Simulation summary

Within r²SCAN, Ca₂Mn₄PbGe₃ (space group Amm2, #38) is found to have a net magnetization of 1.6 μB/atom.

Within PET-MAD-S 1.6 (machine-learned potential), CdIn₄As₄Se (space group R3m, #160) is found to have a B_0 of 54 GPa.

Within GAM, Co6ZnGaPb4 (space group P6/mmm) (remark: doubtful) is found to have a net magnetization of 0.7 μB/atom.

Within SG4, Nb₃Ru₂Mo₂ (space group R3̄m, #166) is found to have a density of states N(E) averaged over approximately E_F ± 0.2 eV of 0.949 states/eV per atom.

Within BLYP, Nb₂AlSiGe (space group Imm2, #44) (remark: doubtful: it relaxed to a cell whose proportions differ from the given one's by over 8%) is found to have a formation energy per atom of -0.2 eV per atom.

Na₂HgSe₂ (space group I4/mmm, #139) (+1.6% (001) biaxial strain, out-of-plane dimension fixed) was studied in r²SCAN, where its mean clamped-ion dielectric constant equals 4.063 and its orientationally averaged refractive index in the long-wavelength limit equals 2.016.

LaRu₂In₂B (space group P4/mmm, #123) was studied in GGA-PBEsol, where its lowest zone-centre optic mode frequency (negative when imaginary) equals 65.01 cm-1, its ρ_ab (phonon-limited, 300 K) equals 38.69 μΩ-cm, its phonon-limited electrical resistivity ρ_c at 300 K equals 26.53 μΩ-cm, its EPC constant λ equals 0.186 and its conduction-electron mean free path at 300 K equals 9.332 nm.

Al₂CrN₃ (space group C2/m, #12) (at the lattice parameters of Sc₂CrN₃) was studied in HSE, where its net magnetization equals 0.0 μB/atom.

Within r²SCAN, In₃GaAl₂P₄As₂ (space group Cm, #8) is found to have an electron effective mass of 0.11 m_0.

Nb₃Co₂Cu (space group P3̄m1, #164) ([112̄0] axis strained uniaxially by +2%) was studied in r²SCAN+rVV10, where its density of states N(E) averaged over approximately E_F ± 0.2 eV equals 0.824 states/eV per atom, its E(ε) − E(0) equals 3.513 meV per atom and its tension-positive uniaxial stress equals 3.985 GPa.

Within r²SCAN+D3(BJ)+SOC, CuO (space group Pnma, #62) is found to have a volume of 10 A^3/atom. When CuO (C2/c) is measured, the volume is 10.11 Å³/atom (diffraction).

Within LDA, Heusler YAu2In (space group Fm-3m) is found to have a volume of 20 A^3/atom. Measurements on it find a volume of 20.47 Å³/atom (diffraction).